Calculated properties

LDA gives Cu2InGaO4 (space group P-3m1, #164) a bulk modulus of 156 GPa.
PBEsol gives ordered MgS0.5Se0.5 (space group R-3m, #166) a bulk modulus of 71 GPa.
PET-MAD-S 1.6 (machine-learned potential) gives W2MoO9 (space group Cmmm, #65) a bulk modulus of 167 GPa.
PET-OMat-S+D3(BJ) (machine-learned potential) predicts that Zn4Te3Se (space group P-43m) has a bulk modulus of 50 GPa.
PET-OMat-S (machine-learned potential) predicts that HfNbSi4 (space group F222) has a bulk modulus of 150 GPa.
r2SCAN gives GaAlNP (space group P3m1, #156) a bulk modulus of 115 GPa.
PET-MAD-S 1.6 (machine-learned potential) predicts that Au4NI (space group I-4m2, #119) has a bulk modulus of 91 GPa.
PET-MAD-S 1.6 (machine-learned potential) gives HfVN2 (space group P-6m2, #187) a bulk modulus of 277 GPa.
PBEsol gives Ca3SeTe2 (space group P-6m2, #187) a bulk modulus of 43 GPa.
WC gives ordered InP0.25Sb0.75 (space group P-4m2, #115) a bulk modulus of 47 GPa.
PBE predicts that MgZnSe2 (space group P3m1) has a bulk modulus of 50 GPa.
PBEsol predicts that Mg3Tm (space group Pm-3m, #221) has a bulk modulus of 34 GPa.
CHGNet 0.3.0 (machine-learned potential) gives AuIn2 (space group Fm-3m) a bulk modulus of 41 GPa.
PET-OMat-S (machine-learned potential) gives PtCuGe2 (space group Pnnm, #58) a bulk modulus of 125 GPa.
PET-MAD-S 1.6 (machine-learned potential) predicts that Li2SiWO6 (space group P4/m, #83) has a bulk modulus of 181 GPa.
PET-OMat-S (machine-learned potential) predicts that CSi9 (space group R3m, #160) has a bulk modulus of 93 GPa.
MACE-MPA-0 (machine-learned potential) predicts that MgZn5O6 (space group P3m1) has a bulk modulus of 129 GPa.
GFN1-xTB (tight binding) predicts that zinc-blende BP has a bulk modulus of 163 GPa. Measurements on it find a bulk modulus of 173 GPa (zinc blende, elastic measurements).
PET-OMAD-S (machine-learned potential) gives MgCdZn2S4 (space group Pm, #6) a bulk modulus of 65 GPa.
rev-vdW-DF2 gives ordered Sc0.5Ga0.5N (space group R-3m, #166) a bulk modulus of 204 GPa.
MACE-MPA-0 (machine-learned potential) predicts that WPtSi (space group Pnma, #62) (remark: doubtful: it relaxed to a cell whose proportions differ from the given one's by over 8%) has a bulk modulus of 249 GPa.
r²SCAN+rVV10 predicts that PbSeO3 (space group P21/m, #11) has a bulk modulus of 56 GPa.
MACE-MPA-0 (machine-learned potential) predicts that Pb2TiSnO6 (space group P4/mmm, #123) has a bulk modulus of 161 GPa.
PBE gives KBiNb2O6 (space group Fm-3m, #225) a bulk modulus of 180 GPa.
PET-OMAD-S (machine-learned potential) gives TiN (space group Fm-3m, #225) (at 9 GPa) a bulk modulus of 294 GPa. In experiments on TiN (Fm-3m) at ambient pressure, the bulk modulus is 282 GPa (powder, radial X-ray diffraction in a diamond-anvil cell at 54.7 degrees).
GFN1-xTB (tight binding) gives zinc-blende GaAs (space group F-43m, #216) a bulk modulus of 56 GPa. Experiment gives it a bulk modulus of 75.5 GPa (zincblende, 300 K).
PET-OMAD-S (machine-learned potential) predicts that cubic SrTiO3 (space group Pm-3m, #221) has a bulk modulus of 174 GPa. In experiments on it, the bulk modulus is 177 GPa (cubic perovskite, 298 K).
PBE predicts that fcc Cu has a bulk modulus of 140 GPa. In the lab, it shows a bulk modulus of 137.3 GPa (fcc, 300 K, resonant ultrasound spectroscopy).
SevenNet-l3i5 (machine-learned potential) predicts that Al3PAs2 (space group P3m1) has a bulk modulus of 73 GPa.
PBE gives Al3PAsSb (space group P3m1, #156) a bulk modulus of 63 GPa.
PET-OMat-S (machine-learned potential) gives hexagonal WO3 (space group P6/mmm, #191) a bulk modulus of 169 GPa. In experiments on WO3 (P21/c), the bulk modulus is 27 GPa.
MACE-MPA-0 (machine-learned potential) gives TiCoAl2 (space group Fm-3m, #225) (on the lattice of FeCoAl2) a bulk modulus of 282 GPa.